Calculated properties

With DFT-LDA, we obtain for the AgGaSbCl(11-20) surface [#160] (6.5 Å film) a computed E$_{gap}$ of 0.9 eV.
Calculations on a film with its surfaces parallel to the (110) planes of Li$_2$AgPb (about 9 Å thick, with Mg for the outermost Pb) with GGA-PBEsol yield a computed E$_{gap}$ of 0.0 eV.
With HSE03, we obtain for AlH3 [Pnnm] a computed E$_{gap}$ of 4.0 eV. Measurements on AlH3 (R-3c) find an optical gap of 3.72 eV (powder, UV-vis diffuse reflectance absorption edge).
Calculations on CdZnAl$_4$O$_8$ [#216] with PBEsol+U yield a computed E$_{gap}$ of 3.3 eV.
With HSE, we obtain for the B$_2$AlP$_2$As(11-20) surface [#156] (3.5 Å film) a computed E$_{gap}$ of 2.2 eV.
With PBE+D3, we obtain for NaBiS$_2$ [#141] (remark: doubtful: the k-points may have missed a band edge, or a crossing of bands) a computed E$_{gap}$ of 0.8 eV. Experiment gives NaBiS2 (alloy, Fm-3m) a band gap of 1.4 eV (nanostructure, optical absorption).
With WC, we obtain for CuPt [#123] a computed E$_{gap}$ of 0.0 eV.
With revPBE+D3(BJ), we obtain for Cd2In2AlGaO8 [C2/m] a computed E$_{gap}$ of 1.3 eV.
With GGA-PBE, we obtain for the (100) surface of SrZrAg2Ga2 [Imm2] (8.6 Å film) a computed E$_{gap}$ of 0.0 eV.
Calculations on the TaGeSi(0001) surface [#153] (6.7 Å film) with GGA-PBE yield a computed E$_{gap}$ of 0.0 eV. In the lab, bulk TaGeSi (phase not stated) shows a band gap of 0 eV (metallic, no gap).
Calculations on w-InN with HSEsol yield a computed E$_{gap}$ of 0.5 eV. Experimentally, it has a band gap of 0.67 eV (direct).
Calculations on Hg$_3$Mg$_3$SeS$_5$ [#157] with GGA-PBEsol yield a computed E$_{gap}$ of 0.6 eV.